r²SCAN run on Ni2GaAl in Fm-3m (remark: without LO-TO splitting) finished: highest Γ-point phonon frequency = 315 cm^-1
PET-MAD-S 1.6 (machine-learned potential) run on In2AlBP4 in I-42m finished: V/N = 20.2 Å3/atom
r2SCAN+D3(BJ) run on tetradymite-type Bi2Se2Te, [1-100], [11-20] shear strain component = +3.6% finished: theoretical min. direct gap = 0.926 eV; vs lab value: unstrained Bi2Se2Te (alloy, R-3m): band gap = 0.25 eV (ARPES at 10-80 K)
TM run on indium(III) sulfide in R-3m (remark: doubtful: it includes the strain energy of another functional's geometry) finished: enthalpy of formation = -0.66 eV per atom; vs lab value: In2S3 (I41/amd): formation enthalpy = -82.8 kcal/mol (Knudsen mass spectrometry)
TM run on Ga3AlP2As2 in Fmm2, +5.4% shear strain between [010] and [001] finished: strain energy = 11.30 meV per atom, shear stress component = 3.199 GPa
vdW-DF3-opt2 run on BaPdS2O6 in C2/c finished: theoretical bandgap energy = 1.12 eV
HSE run on cubic Laves phase LuIr2 (remark: doubtful: it includes the strain energy of another functional's geometry) finished: enthalpy of formation = -0.87 eV per atom
r²SCAN run on Mg5ZnO6 in R32, +1% (0001) biaxial strain finished: perpendicular strain ε_⊥ along the (0001) normal = -0.694 %
r²SCAN run on Ba2AuBi in Fm-3m finished: modulus of rigidity (Hill average) = 16.35 GPa, modulus of elasticity (Hill average) = 42.06 GPa, elastic stiffness coefficient c11 = 64.83 GPa, elastic stiffness coefficient c12 = 16.78 GPa, elastic stiffness coefficient c44 = 12.58 GPa
B3LYP run on AlB2N3 in Cmc2_1, +2% (001) biaxial strain finished: theoretical bandgap energy = 6.25 eV
GGA-PBEsol run on ordered Zn0.25Hg0.75Te in P-43m (remark: without LO-TO splitting) finished: highest Γ-point phonon frequency = 165 cm^-1
GGA-PBEsol run on Ga3PAsSb in Cm finished: enthalpy of formation = -0.23 eV per atom
WC run on LaAg2Au2In in Imm2 (remark: doubtful: it includes the strain energy of another functional's geometry) finished: mixing enthalpy with respect to F-43m LaAg4In and F-43m LaAu4In = -27.10 meV per atom
r²SCAN run on RuPtGa2 in Fm-3m finished: V/N = 14.0 Å3/atom
SevenNet-0 (machine-learned potential) run on ZrHf2NbN4 in P4/mmm (remark: without LO-TO splitting) finished: highest Γ-point phonon frequency = 528 cm^-1
SevenNet-l3i5 (machine-learned potential) run on K3AgO2 in Ibam finished: V/N = 21.5 Å3/atom; vs lab value: K3AgO2 (P212121): volume = 21.24 Å³/atom (diffraction)
r²SCAN run on TaNbRu4Ni2 in I4/mmm finished: enthalpy of formation = -0.26 eV per atom
vdW-DF-cx run on barium aluminum tantalate in Fm-3m finished: V/N = 12.7 Å3/atom
HISS run on Nb3Ru in Fm-3m, at 5 GPa finished: V/N = 16.0 Å3/atom
HSE run on BaIrSiO6 in P312, +2% uniaxial strain parallel to [11-20] (remark: doubtful) finished: theoretical bandgap energy = 0.95 eV
HSE12s run on iron monosilicide in Pm-3m, -2% (110) biaxial strain finished: lowest zone-center optical phonon frequency (negative if imaginary) = 299.1 cm^-1
r2SCAN+D3(BJ) run on rock-salt magnesium selenide in Fm-3m, +3.6% uniaxial strain parallel to [001] finished: strain energy = 8.356 meV per atom, axial stress under uniaxial loading (tensile positive) = 3.497 GPa
GGA-PBEsol run on Al6N4PAs in P3m1 finished: V/N = 13.5 Å3/atom
PET-MAD-S 1.6 (machine-learned potential) run on Sn2CdS2Se in P3m1 finished: V/N = 24.1 Å3/atom
DFT-LDA run on ScAl4P3Se3 in Pmm2 (remark: doubtful) finished: effective mass of electrons = 0.61 m0
GGA-PBEsol run on La2PtZnN in P4/mmm finished: enthalpy of formation = -0.80 eV per atom
BEEF-vdW run on Zr2NbC2N in I4/mmm finished: V/N = 12.3 Å3/atom
r²SCAN run on LaNi4Ge in Cmmm finished: a-axis length = 5.171 Å, lattice parameter b = 8.410 Å, c-axis lattice parameter = 4.014 Å, ρ_calc = 8.492 g/cm3, average nearest-neighbor distance = 2.513 Å, average distance from La to its 18 nearest neighbors = 3.106 Å
PBEsol on HSE06 bands+SOC run on YWN3 in Pm, +2.4% (001) biaxial strain finished: directionally averaged electron mobility at room temperature = 77.34 cm² V⁻¹ s⁻¹, 300 K electron mobility averaged within the strain plane = 100.5 cm² V⁻¹ s⁻¹, cross-plane electron mobility (normal to the strained plane, 300 K) = 31.06 cm² V⁻¹ s⁻¹, hole mobility μ_h at room temperature (averaged over directions) = 48.99 cm² V⁻¹ s⁻¹, mean mobility of holes parallel to the strained plane at room temperature = 61.96 cm² V⁻¹ s⁻¹, μ_p normal to the strained plane at room temperature = 23.04 cm² V⁻¹ s⁻¹
GGA-PBEsol run on YCu3B2 in P6/mmm finished: lowest zone-center optical phonon frequency (negative if imaginary) = 144.5 cm^-1
GGA-PBEsol run on Cs2AcLaSe3S in Pm (remark: doubtful) finished: harmonic average of the effective mass of holes over crystal directions = 0.623 m0
GGA-PBEsol run on beta-erbium dihydride in Fm-3m, +2% (110) biaxial strain finished: net spin moment = 0.83 Bohr magnetons per atom